Calculated properties

| Compound | Space group | Case | Theory | Remark | Result | lab value |
|---|---|---|---|---|---|---|
| Ti3Sn | Pm-3m | Na substituting for Sn, 1 in 8 | HSE06 hybrid DFT | - | energy of substitution 4.2 eV | - |
| MgPd4In3 | I4/mmm | neutral Pd-on-Mg antisite, 32-atom cell, from the pure elements | HSE06 hybrid DFT | doubtful: it includes the strain energy of another functional's geometry | E_form 0.8 eV | - |
| NiSbTe | P213 | - | r²SCAN+rVV10 | - | mean atomic volume 21 Å³/atom | - |
| VZr3HfN5(110) surface | I4mm, tetragonal | d_slab = 6.7 Å | HSE06 hybrid DFT | not the ground state; doubtful: it includes the strain energy of another functional's geometry | specific surface energy 1.7 J/m2 | - |
| UIr2 | Fd-3m | La substituting for U, 1 in 8 | HSE06 hybrid DFT | - | density of states within about 0.4 eV of the Fermi energy 0.757 states/eV per atom; spin polarization ratio near the Fermi energy 27.19 %; maximum site-projected spin moment 2.195 Bohr magnetons | - |
| SrO4Cl2 | - | neutral Vac_Sr defect in a sheet, calculated in a cell of 28 atoms | SCAN | - | vacuum work function 4.8 eV | - |
| Si2C | I41/amd | (110) surface, 8.0 Å film | DFT (PBEsol) | - | density of states within about 0.2 eV of the Fermi energy 0.165 states/eV per atom | - |
| TaPd | P4/nmm | W substituting for Pd, 12.5% W | DFT (PBEsol) | - | density of states within about 0.4 eV of the Fermi energy 0.668 states/eV per atom | - |
| Ga2InBaGe(100) surface | C2, monoclinic | d_slab = 7.2 Å | HISS+SOC | - | calculated Eg 0.0 eV | - |
| BaNi3Ge2 | P63/mmc | neutral Ge-on-Ni antisite (12-fold site), 36-atom cell | HSEsol | - | density of states within about 0.4 eV of the Fermi energy 0.455 states/eV per atom | - |
| WSrO4 | C2/c, monoclinic | - | r2SCAN meta-GGA | - | a-axis length 7.698 Å; unit cell dimension b 11.94 Å; lattice parameter c 5.443 Å | - |
| CuKS(001) surface | Pnma, orthorhombic | d_slab = 12.4 Å | PBEsol+D3 | - | ionisation energy 3.6 eV | - |
| L10 CoPt | P4/mmm | sodium-for-cobalt substitution, 1 out of 16 | PBEsol+DMFT | - | maximum PM-phase persistent d-shell moment 1.437 Bohr magnetons; largest instantaneous d-electron local moment 1.845 Bohr magnetons | - |
| ZnGeN2 | I-42d | (110) surface, 6.4 Å film | HSE06 hybrid DFT | - | ionisation energy 6.5 eV | - |
| Ta5Te2 | I4/mmm, tetragonal | - | r²SCAN+D3(BJ)-ATM | - | E_f -0.2 eV atom⁻¹ | - |
| Zr5VRu4 | P4/mmm | - | DFT (PBEsol) | not the ground state; doubtful; without LO-TO splitting | top zone-centre optical mode 270 1/cm | - |
| AlLiSe2(010) surface | Pna21, orthorhombic | d_slab = 16.5 Å | HSEsol | - | calculated Eg 3.9 eV | bulk AlLiSe2 (Pna21): band gap 3.6 eV (powder, optical band gap) |
| Au8Ti | I4/mmm, tetragonal | - | PET-OMat-S (machine-learned potential) | - | C44 24.87 GPa; highest Gamma-point phonon wavenumber of the calculated cell 182.9 1/cm; Poisson's ratio (Hill) 0.437; aggregate compressional wave velocity VP 3.031 km/s; aggregate shear-wave velocity VS 1.014 km/s; ΘD (elastic) 131.6 K | - |
| Sn7Co3 | Im-3m, cubic | Cd_Sn defect (7-fold site), on 1 of 28 sublattice sites | HSE06 hybrid DFT | - | density of states within about 0.4 eV of the Fermi energy 0.291 states/eV per atom | - |
| YGeS | I4/mmm, tetragonal | Bi_Ge defect, on 1 of 10 sublattice sites | PET-MAD-S 1.6 (machine-learned potential) | - | energy of substitution 0.1 eV | - |
| Al2Os(100) surface | I4/mmm, tetragonal | d_slab = 9.5 Å | DFT-LDA | doubtful | vacuum work function 4.2 eV | - |
| MnP-type ZrTe | Pnma | - | mBEEF | - | mean atomic volume 24 Å³/atom | volume 24.20 Å³/atom (293 K, diffraction) |
| AlRb3F6 | I4/m, tetragonal | neutral Cu_i defect, calculated in a cell of 30 atoms | HSE06 hybrid DFT | - | calculated HOMO-LUMO gap 0.882 eV | - |
| rock-salt CdO | - | Pb_Cd defect, on 1 of 16 sublattice sites | DFT (PBEsol) | - | energy of substitution 0.3 eV | - |